Relaxed structures from a DFT study of Ca on Si's site in Si3N4 (P31c)

They can include metastable forms and reference structures, such as a clean host or a free molecule. Learned potentials proposed many of the starting structures, and made any amorphous part.

A periodic cell (CaN48Si35, net moment 2 μB), relaxed in HSE06:
84
Lattice="3.8763 -6.7139 5.6197 -7.7525 0 5.6197 -3.8763 -6.7139 -5.6197" pbc="T T T"
N -3.86 -6.708 -4.004
N -2.661 -8.831 -2.634
N -6.34 -6.715 -2.563
N -2.63 -4.565 -2.611
N -1.04 -6.359 -1.286
N -1.147 -2.61 -1.275
N -4.943 -9.366 -1.244
Si -3.476 -8.333 -1.17
N -3.88 -6.654 -1.217
N -8.776 -6.388 -1.249
Si -5.502 -6.119 -1.155
Si -2.565 -5.543 -1.192
N -5.618 -4.393 -1.169
Si -6.163 -9.558 -0.002
Si -0.28 -7.254 -0.009
Si -7.953 -7.249 0.012
Si -2.28 -2.891 0.014
Si -5.218 -3.265 0.051
N -2.615 -8.708 0.19
N -6.302 -6.759 0.225
N -2.654 -4.565 0.227
Ca -3.232 -10.927 0.255
N -5.53 -9.03 1.543
N -8.758 -7.01 1.53
N -1.02 -7.004 1.544
N -1.661 -2.296 1.539
Si 0.225 -11.677 1.642
Si -2.542 -7.852 1.613
Si -10.298 -7.808 1.618
N -5.003 -4.075 1.566
N -1.26 -10.95 1.65
Si -5.473 -7.277 1.657
N -3.858 -6.69 1.687
Si -3.538 -5.006 1.655
Si -1.608 -0.548 1.661
N -3.865 -11.177 2.539
N -7.74 -4.463 2.497
N 0.048 -4.479 2.509
Si 1.62 -3.773 2.716
Si -0.204 -6.177 2.806
Si -7.969 -6.148 2.814
Si -6.17 -3.827 2.808
Si -9.099 -3.435 2.799
Si -1.305 -3.423 2.814
Si -4.091 -12.88 2.854
Si -2.237 -10.519 2.903
Si -5.229 -10.139 2.852
N -6.497 -11.315 3.036
N -2.651 -8.83 3.049
N 1.398 -6.81 3.018
N -6.32 -6.673 3.025
N -2.585 -4.583 3.032
N -6.527 -2.137 3.02
N 2.143 -4.589 4.135
N -5.539 -4.39 4.331
N -5.003 -9.338 4.369
N -0.98 -6.353 4.378
Si 2.295 -6.28 4.389
Si -6.44 -12.29 4.478
Si -3.542 -8.398 4.461
N -3.863 -6.693 4.478
Si -5.504 -6.125 4.452
Si -2.548 -5.572 4.452
Si -7.405 -1.731 4.45
N -7.607 -8.819 5.086
N 0.017 -8.961 5.327
N -3.844 -2.213 5.273
Si -6.188 -9.614 5.621
Si -0.228 -7.3 5.635
Si -5.187 -3.251 5.576
N -6.582 -11.275 5.841
N -2.593 -8.783 5.849
N -6.349 -6.701 5.832
N 1.415 -6.711 5.833
N -2.602 -4.552 5.846
N -6.466 -2.113 5.825
N -5.541 -9.03 7.134
N -4.988 -4.062 7.091
Si -5.509 -7.305 7.218
N -1.019 -6.988 7.165
Si -2.558 -7.811 7.277
N -3.881 -6.692 7.271
Si -3.538 -4.996 7.258
N -3.833 -6.755 10.067
